Computed values

When the (010) surface plane of orthorhombic WTiIr₂O₈ (Immm) (9.7-Å-thick slab) is calculated with DFT (PBEsol), the work function is 5.5 eV.

We ran DFT-LDA on trigonal Mg₆TeSe₅ (P31m) and found that its mean electron effective mass is 0.17 m_e.

We ran DFT (r2SCAN) on the (11-20) surface plane of hexagonal AgAl₃ (P-6m2) (7.2-Å-thick slab) and found that its surface energy is 1.0 J/m2.

We ran DFT (PBEsol) on the (11-20) surface plane of hexagonal CdAg (P-6m2) (9.0-Å-thick slab) and found that its surface energy is 0.9 J/m2.

We ran DFT-LDA on neutral Seᵢ in trigonal HfSSe (P3m1) (referenced to the elemental phases, 27 atoms per supercell, biaxial ε∥ = +1.5% in (0001)) (remark: doubtful: it includes the strain energy of another functional's geometry) and found that its formation energy is 1.6 eV.

We ran DFT (PBEsol) on neutral Geᵢ in phenacite-type germanium(IV) nitride (28-atom supercell) (remark: doubtful: the moment doesn't fit the electron count, so bands are partly filled on this k-mesh) and found that its net spin moment of the cell is 0.696 μB and its largest spin moment on one atom is 0.128 μB.

We ran PBE+D3 on perovskite potassium magnesium trifluoride (Pm-3m) and found that its calculated band gap is 7.0 eV.

When S_N (next to 3 Si) in hexagonal ordered Sn₁.₅Si₁.₅N₄ (P-6) (1/16 substitution) is calculated with PBEsol0 (remark: doubtful), the net spin moment of the cell is 0.000 μB and the largest spin moment on one atom is 0.000 μB.

When hexagonal TaMoSe₄ (P-6m2) is calculated with rev-vdW-DF2, the lattice constant a is 3.377 Å and the lattice constant c is 12.94 Å.

We ran DFT (PBEsol) on O_F in cubic zinc fluorozirconate (doped with 16.7% oxygen) and found that its net spin moment of the cell is 1 μB and its largest spin moment on one atom is 0.509 μB.

We ran PBE+D3(BJ) on Ag_Cd in β-H₂CdO₂ (doped with 16.7% silver) and found that its net spin moment of the cell is 0.999 μB and its largest spin moment on one atom is 0.444 μB.

We ran SevenNet-0 (machine-learned potential) on Re_W in D019 WIr₃ (1/6 substitution) and found that its substitution energy is 0.8 eV.

We ran DFT (PBEsol) on the (0001) surface of hcp Cu (P63/mmc) (6.2 Å film) and found that its work function is 4.9 eV. Measurements on Cu (phase not stated) find a work function of 4.65 eV (polycrystal or average over low-index faces).

We ran DFT (PBEsol) on a neutral I vacancy in Cs3BrI2 (Cmmm) (24-atom cell) and found that its largest spin moment on one atom is 0.005 μB.

When the (10-10) surface plane of rhombohedral TiNbC₂ (R-3m) (3.6-Å-thick slab) is calculated with DFT (PBE), the mean distance to the nearest neighbour is 2.058 Å, the distance between the film's outermost nuclei is 2.307 Å and the shortest distance between two atoms is 2.041 Å.

We ran DFT (PBEsol) on S substituting for Br (4-fold site) in CsAgBr2 (P21/m) (1 in 16) and found that its substitution energy is 1.5 eV.

We ran WC on the (100) surface plane of B19 TiPt (Pmma) (11.6-Å-thick slab) and found that its density of states within about 0.2 eV of the Fermi level is 1.158 states/eV per atom.

When the (010) surface plane of orthorhombic TaWO₄ (Cmmm) (10.7-Å-thick slab) is calculated with DFT (PBE), the mean distance to the nearest neighbour is 1.985 Å, the distance between the film's outermost nuclei is 10.06 Å and the shortest distance between two atoms is 1.884 Å.

We ran DFT-LDA on the (100) surface plane of tetragonal Y₂ScInN₄ (I-4m2) (9.6-Å-thick slab) and found that its calculated band gap is 1.1 eV.

We ran DFT (PBEsol) on SnSi11 (P-4m2) and found that its lattice constant a is 3.906 Å and its lattice constant c is 16.59 Å.

When orthorhombic IrNiCu₂Al₄ (Cmmm) is calculated with DFT (PBE), the calculated band gap is 0.0 eV.

When the (001) surface of MnGe (P213) (9.4 Å film) is calculated with DFT (PBE), the calculated band gap is 0.0 eV. Experimentally, bulk MnGe (P213) has a band gap of 0 eV (a metal, no gap).

When rhombohedral Y₂Sc₅N₇ (R-3m) is calculated with DFT (r2SCAN), the lattice constant a is 3.270 Å and the lattice constant c is 56.06 Å.

When the (100) surface plane of monoclinic HfTiGe₂Si₂ (C2) (8.8-Å-thick slab) is calculated with DFT (r2SCAN), the work function is 4.1 eV.